Computed values

| compound | symmetry | system | observed | functional | remark | net magnetic moment μ [μB/atom] |
|---|---|---|---|---|---|---|
| FeCo5Al4 | - | slab model of the (110) surface, thickness ≈ 8 Å, Sn substituted for the outermost Al | - | r²SCAN | - | 0.6 |
| Fe2BiSbO8 | Immm | - | - | r²SCAN | not the ground state | 0.8 |
| Eu (europium) | P63/mmc | (0001) slab, t_film = 12.2 Å | - | HSE | - | 7.8 |
| Fe2Pd6Ag | C2/m | (001) slab, t_film = 7.6 Å | - | HSE | - | 1.0 |
| Gd3CuO6 | P-1 | (110) slab, t_film = 5.9 Å | - | HSE | - | 2.1 |
| Ba2CoN2 | C2/m | - | - | r²SCAN | - | 0.2 |
| VSnO2 | R-3m | (11-20) slab, t_film = 7.6 Å | - | HSE03 | - | 0.4 |
| Mn2CoGe | F-43m | - | saturation moment per atom 0.7475 μB (polycrystal, 5 K, SQUID) | vdW-DF2 | doubtful | 0.8 |
| Ti2PdCu2Zn2 | R-3m | (10-11) surface, 10.8 Å film | - | HISS | - | 0.4 |
| Zr5Fe4Rh | P4/mmm | - | - | HSE03 | - | 0.5 |
| Ru7Co | P-6m2 | (11-20) slab, t_film = 6.7 Å | - | HSE | - | 0.8 |
| KFeMo2O8 | P-3m1 | (10-10) slab, t_film = 4.9 Å | - | vdW-DF2 | - | 0.2 |
| TaFeGe | P63mc | (11-20) slab, t_film = 4.1 Å | - | GGA-PBEsol | - | 0.3 |
| Sc2FeCo3 | P63/mmc | - | - | HSE | - | 1.0 |
| CdCl2-type CoCl2 | R-3m | sheet, 3 layers | - | r2SCAN+rVV10 | - | 1.0 |
| SrLaVO4 | Cmcm | - | - | HSEsol | - | 0.3 |
| CrIr3 | P63/mmc | - | - | r2SCAN+rVV10 | - | 0.2 |
| IrNi4 | I4/m | (101) slab, t_film = 9.0 Å | - | HSE | - | 0.9 |
| Co2Pt3Ni4 | C2/m | (001) slab, t_film = 11.1 Å | - | HSE | doubtful: the run may have ended in a false, metastable or unconverged electronic or spin state | 1.1 |
| Cu3O2F2 | P21/c | (010) slab, t_film = 12.0 Å | - | GGA-PBEsol | doubtful: two programs disagree under PBEsol | 0.1 |
| Ni4ZnO5 | - | slab model of the (001) surface, roughly 7 Å in thickness, a {110} face of the cubic parent, outermost nickel substituted with manganese | - | PBEsol+SOC | - | 1.3 |
| CmAs | Fm-3m | - | - | GGA-PBEsol | - | 3.5 |
| Sc2V2O7 | C2/m | (010) slab, t_film = 13.3 Å | - | DFT-LDA | - | 0.2 |
| Zr3Fe | P4/mmm | (110) slab, t_film = 9.0 Å | - | MS-B86bl | doubtful | 0.1 |